Simulation summary

| Compound | Space group | System | Functional | Remark | Result | observed |
|---|---|---|---|---|---|---|
| RbAgRuCl$_{6}$ | P312 | keeping the KAgRuCl$_{6}$ lattice | PBEsol | - | maximum local spin moment 1.185 Bohr magnetons | - |
| Li$_{2}$CoCrO$_{4}$ | C2/m | uniaxially strained by +1.5% along [001], zero transverse strain | HSE06 | - | maximum local spin moment 2.824 Bohr magnetons | - |
| ZnNiO2 | Pmmm | - | LDA+U | - | maximum local spin moment 1.645 Bohr magnetons | - |
| CsK$_{2}$MnO$_{4}$ | I$\bar{4}$2m | - | HSE06 | - | maximum local spin moment 1.799 Bohr magnetons | - |
| LiCrTe$_{2}$ | P$\bar{3}$m1 | collinear up-up-down state | PBE0 | - | maximum local spin moment 3.321 Bohr magnetons; ΔE relative to the FM-initialised state -6.613 meV per Cr atom | LiCrTe2 (P-3m1): ordered moment 2.36 μB (for Cr, 4 K, neutron powder diffraction) |
| Gd$_{3}$In$_{5}$O$_{12}$ | Ia$\bar{3}$d | - | PBEsol+U | - | maximum local spin moment 6.852 Bohr magnetons | - |
| Ni$_{2}$GeO$_{4}$ | Fd$\bar{3}$m | -1.5% [110] uniaxial strain | HSE06 | - | maximum local spin moment 1.710 Bohr magnetons; E$_{strain}$ 1.833 meV atom⁻¹; uniaxial normal stress (compression negative) -3.811 GPa | unstrained Ni2GeO4 (cubic, Fd-3m): ordered moment 2.2 μB (for Ni, 4.2 K) |
| CaMn$_{2}$O$_{5}$ | Pmmn | - | HSE06 | not the ground state | maximum local spin moment 2.856 Bohr magnetons | - |
| LiFeSn$_{2}$O$_{6}$ | R3 | collinear up-up-down state | PBEsol+U | - | maximum local spin moment 4.353 Bohr magnetons; relative energy ΔE (FM start = 0) -0.737 meV per Fe atom | - |
| MgVF$_{6}$ | C2/m | (100) in-plane biaxial strain of +1% | HSE06 | - | maximum local spin moment 0.822 Bohr magnetons; E$_{strain}$ 0.559 meV atom⁻¹; average in-plane stress (tensile positive) 0.673 GPa | - |
| EuHCl | P4/nmm | +0.5% [110] uniaxial strain | PBEsol+U | - | maximum local spin moment 6.777 Bohr magnetons | - |
| Cr$_{5}$Ru$_{3}$ | Cmmm | - | PBEsol | doubtful | maximum local spin moment 0.407 Bohr magnetons | - |
| NaPuCO₅ | P6₃/mmc | ε_biax = +3.6% in the (112̄0) plane | HSE06 | - | maximum local spin moment 2.434 Bohr magnetons | - |
| FeSbO$_{4}$ | I4$_{1}$md | AFM stacking of FM (001) layers | r2SCAN | - | maximum local spin moment 4.086 Bohr magnetons; total energy with respect to the ferromagnetically initialised solution -549.1 meV per Fe atom | - |
| Ca6Cr2O | Fm-3m | - | HISS | not the ground state | maximum local spin moment 4.797 Bohr magnetons | - |
| Mn$_{2}$GeI$_{6}$ | C2/m | - | HSE06 | - | maximum local spin moment 4.541 Bohr magnetons | - |